Computed values

| compound | space group | case | method | remark | atomic volume [Å³/atom] | expt. |
|---|---|---|---|---|---|---|
| Zn2WMoN4 | P-6m2 | - | r²SCAN | - | 9.9 | - |
| B2 ruthenium monosilicide | - | - | SOGGA11 | - | 12.6 | - |
| rhombohedral AlIn4PSb4 | R3m | - | r²SCAN | - | 32.1 | - |
| orthorhombic indium oxide | Pbcn | - | LDA | - | 12.2 | In2O3 (R-3c): volume 12.61 Å³/atom (diffraction) |
| rhombohedral Al4P2AsSb | R3m | under 8 GPa pressure | PET-OMat-S (machine-learned potential) | - | 21.4 | - |
| monoclinic Zr3HfSc | Cm | biaxial ε∥ = +2.4%, (001) plane | r²SCAN | - | 23.8 | - |
| tetragonal ordered Mg0.5Cd0.5S | I4_1/amd | - | LDA | - | 18.2 | - |
| tetragonal FeLiBr4 | I-4 | - | HISS | - | 34.2 | - |
| cubic InCoSb | F-43m | - | MS2 | - | 18.9 | - |
| La5YMo2O12 | P1 | - | HISS | not the ground state | 15.9 | - |
| delafossite silver aluminate | R-3m | - | r²SCAN | - | 11.0 | AgAlO2 (P63/mmc): volume 11.09 Å³/atom (diffraction) |
| rhombohedral ordered InP0.2Sb0.8 | R3m | biaxial ε∥ = +1.5%, (0001) plane | BLYP | - | 38.0 | - |
| α-tin | - | +0.8% uniaxial deformation along [001] | r²SCAN | - | 35.5 | unstrained Sn (Fd-3m): volume 34.19 Å³/atom (diffraction) |
| TiO | P-62m | +4.5% biaxial strain in the (0001) plane | GFN1-xTB (tight binding) | - | 10.8 | unstrained TiO (Fm-3m): volume 9.89 Å³/atom (diffraction) |
| monoclinic lithium triniobate | C2/c | - | MACE-MPA-0 (machine-learned potential) | - | 12.2 | LiNb3O8 (P21/c): volume 11.39 Å³/atom (diffraction) |
| monoclinic CdGe2Br6 | C2/m | - | rVV10 | - | 29.9 | - |